Task: estimate the PET-OMat-S (machine-learned potential) result for WO3 (space group Pm-3m) (at 10 GPa).
Answer: cell volume per atom 13.8 Å³ per atom
When WO3 (P21/c) at ambient pressure is measured, the volume is 13.24 Å³/atom (diffraction).

Q: What does PBEsol+U give for orthorhombic Cs$_2$UO$_4$ (space group #65) (uniaxial strain ε = +1% along [100])?
A: The cell volume per atom is 26.3 Å³ per atom.

Q: What does SevenNet-0 (machine-learned potential) give for tetragonal Mg$_2$CdZn$_2$Se$_5$ (space group #119)?
A: The cell volume per atom is 26.2 Å³ per atom.

Task: estimate the PBEsol result for rhombohedral Zn$_3$P$_2$ (space group #167).
Answer: cell volume per atom 16.4 Å³ per atom
In experiments on Zn3P2 (P42/nmc), the volume is 18.59 Å³/atom (diffraction).

Q: What does r2SCAN give for tetragonal BaSrCa$_4$P$_2$Bi$_2$ (space group #99) (P4mm ordering, 100% unlike pairs)?
A: The cell volume per atom is 37.2 Å³ per atom.

Q: What does PBEsol give for hexagonal AgAlO$_2$ (space group #194) (biaxially strained by -1.2% in the (11$\bar{2}$0) plane)?
A: The cell volume per atom is 10.8 Å³ per atom.
In the lab, unstrained AgAlO2 (P63/mmc) shows a volume of 11.09 Å³/atom (diffraction).

Task: estimate the OFR2 result for tetragonal MoCo$_4$Ga$_3$ (space group #123).
Answer: cell volume per atom 11.6 Å³ per atom

Task: estimate the rVV10 result for monoclinic C$_{24}$H$_{16}$ (space group #4).
Answer: cell volume per atom 9.1 Å³ per atom
When C24H16 (P21) is measured, the volume is 9.31 Å³/atom (293 K, diffraction).

Q: What does BEEF-vdW give for monoclinic Sn$_2$CdTe$_3$ (space group #15)?
A: The cell volume per atom is 32.6 Å³ per atom.

Task: estimate the HSE06 result for tetragonal Pb$_2$HfTiO$_6$ (space group #123) (P4/mmm ordering, 33% unlike pairs).
Answer: cell volume per atom 13.1 Å³ per atom

Task: estimate the PET-OMat-S+D3(BJ) (machine-learned potential) result for rhombohedral In$_4$Al$_2$P$_3$Sb$_2$As (space group #146).
Answer: cell volume per atom 26.8 Å³ per atom

Task: estimate the HSE06 result for trigonal RbTlHg$_2$Sb$_2$ (space group #164).
Answer: cell volume per atom 34.7 Å³ per atom